Simulation summary

HSE12+SOC predicts that Ti6HfNb2In3 in Cmmm (-1.2% biaxial strain parallel to (001)) has a computed band gap of 0.00 eV.
HSE12 predicts that NaPtPS4 in I4/mcm has a computed band gap of 3.07 eV.
DFT-PBEsol predicts that K2SrNi2S4 in C2/m has a computed band gap of 0.00 eV.
TASK predicts that CdHg4SSe4 in I-4m2 has a computed band gap of 0.21 eV.
DFT-HSE06 gives Mg2SSe in P-4m2 (+2.4% uniaxial strain along [001], other dimensions held) a computed band gap of 3.73 eV.
Experiment gives unstrained ZrSSe (alloy, P-3m1) a band gap of 1.32 eV (optical absorption). DFT (LDA) gives ZrSSe in P3m1 (+2% biaxial strain parallel to (0001)) a computed band gap of 0.36 eV.
r2SCAN0 gives ordered Si0.5Ge0.5O2 in Cc (+1.6% biaxial strain parallel to (001)) a computed band gap of 7.77 eV.
DFT-HSE06 predicts that Zn3CdBi2P2N8 in P1 has a computed band gap of 2.06 eV.
M06-2X gives ordered AlAs0.5Sb0.5 in P3m1 a computed band gap of 2.96 eV.
DFT-PBEsol gives Ca2Pt2Cd in Immm a computed band gap of 0.00 eV.
DFT-HSE06 predicts that Si3GeSn2 in P3m1 (-0.75% biaxial strain parallel to (0001)) has a computed band gap of 0.55 eV.
GW (G0W0@HSE06) gives Rb2TlI3 in Immm (-1.5% biaxial strain parallel to (001)) a computed band gap of 5.47 eV.
DFT-HSE06 gives InGaAl2N4 in R-3m (under 10 GPa pressure) a computed band gap of 3.71 eV.
In experiments on unstrained CdS (P63mc), the band gap is 2.42 eV (bulk). DFT-HSE06 gives wurtzite CdS in P63mc (uniaxially strained by -0.75% along [1-100]) a computed band gap of 2.16 eV.
DFT-HSE06 predicts that Mo4CoSi in I422 has a computed band gap of 0.00 eV.
optB88-vdW predicts that SrCaCdAsSb in Cmc21 (+1% uniaxial strain along [100]) has a computed band gap of 0.57 eV.